Simulation summary

| Formula | Symmetry | System | Functional | Remark | Result | experiment |
|---|---|---|---|---|---|---|
| α-Na₂PtO₃ | #15 | - | r2SCAN (on a learned potential's structures, which DFT didn't relax again where its forces were small, with any size correction from that potential's own relaxations) | - | interstitial Cu migration barrier along the lowest-energy path 0.121 eV | - |
| B19 MoRh | - | (100) surface, slab: large | the study of adsorption in BEEF-vdW (on RPBE's structures) | - | BEEF-vdW error estimate for E_ads(N) 0.23 eV; BEEF-vdW error estimate for E_ads(O) 0.20 eV; σ_BEEF-vdW(ΔE_ads(N) − ΔE_ads(O)) 0.21 eV | - |
| triclinic LuIn₂₄Al₇N₃₂ | #1 | - | r2SCANh | - | volume per atom 14.2 Å3/atom | - |
| Cu2Te3 | C2/m | (112) surface | optB86b-vdW | - | specific surface energy 0.44 J/m^2 | - |
| Nb3GaN | Cmcm | (001) surface | r2SCAN meta-GGA | - | specific surface energy 2.37 J/m^2 | - |
| orthorhombic GdPdIn | #62 | - | r2SCAN meta-GGA | - | volume per atom 22.2 Å3/atom | - |
| rhombohedral BiSb₃Te₆ | #166 | - | r2SCAN+D4 | - | heat of formation -0.17 eV per atom | - |
| orthorhombic SrZn₂O₃ | #71 | - | r2SCAN meta-GGA | - | volume per atom 12.3 Å3/atom | - |
| monoclinic ordered Bi₂Te₂.₅S₀.₅ | #8 | - | HSE06 with spin-orbit coupling | - | spin–orbit lowering of the HSE06 gap Eg 0.85 eV | - |
| Na3CuO2 | P42/mnm | - | r2SCAN meta-GGA | - | B0 45 GPa | - |
| Cs3Mo2N5 | I41 | - | HSE06 hybrid DFT | - | computed smallest direct band-gap energy Eg,dir 2.51 eV | - |
| triclinic AgP₁₅ | #2 | substitutional germanium impurity at the phosphorus site | the study of a defect (r2SCAN+rVV10, against HSE06's band edges) | - | defect formation energy (DFE) with EF at the center of the band gap, under defect-favoring growth conditions 0.41 eV | - |
| tetragonal BaCu₂BiSb | #129 | (112) surface | RPBE | on (112), next to Ba, Cu and Sb | RPBE energy of H₂ fragments coadsorbed on neighboring sites 0.40 eV | - |
| ZnTe | P63mc | - | r2SCAN+rVV10 | - | computed band gap Eg 1.84 eV | ZnTe (F-43m): band gap = 2.26 eV |
| rhombohedral Li₄Fe₃GaO₈ | #166 | - | r2SCAN+U+rVV10 | - | density ρ 4.54 g/cm^3; energy relative to competing phases 31 meV per atom | - |
| spinel CdIn₂Se₄ | - | - | r2SCAN+rVV10 | - | B0 63 GPa | - |
| orthorhombic CuCd₂GaTe₄ | #31 | neutral copper vacancy, Cu-rich limit | r2SCAN meta-GGA | - | ΔEf 0.37 eV | - |
| tetragonal ordered Cd₀.₅Zn₀.₅S | #115 | substitutional sodium impurity at the cadmium site | r2SCAN, against HSE06's band edges | - | acceptor transition level relative to the valence band maximum 0.45 eV; deepest defect level measured from the nearest band edge 0.45 eV | - |
| rhombohedral CdCN₂ | #166 | - | r2SCAN (on a learned potential's structures, which DFT didn't relax again where its forces were small, with any size correction from that potential's own relaxations) | here with no correction for the supercell's size | interstitial Cu migration barrier along the lowest-energy path 0.545 eV | - |
| Cu5Sn7 | I4mm | - | r2SCAN meta-GGA | - | density ρ 7.83 g/cm^3; energy relative to competing phases 154 meV per atom; atomisation energy per atom 3.37 eV per atom; DOS at the Fermi level 0.33 per eV per atom | - |
| orthorhombic Nb₃SnH | #40 | (100) surface | r2SCAN meta-GGA | - | specific surface energy 1.91 J/m^2 | - |
| Cd4Se3S | Pmn21 | Bi on Se's site | the study of a defect (r2SCAN+rVV10, against HSE06's band edges) | - | defect formation energy (DFE) with EF at the center of the band gap, under defect-favoring growth conditions 1.52 eV | - |
| rhombohedral LaGdO₂ | #166 | neutral oxygen vacancy, O-rich limit | r2SCAN meta-GGA | - | ΔEf 6.72 eV | - |
| triclinic Sr₁₅ZnCo₈Nb₈O₄₈ | #1 | (111̄) surface, NSP calculation | r2SCAN+U | - | specific surface energy 1.32 J/m^2 | - |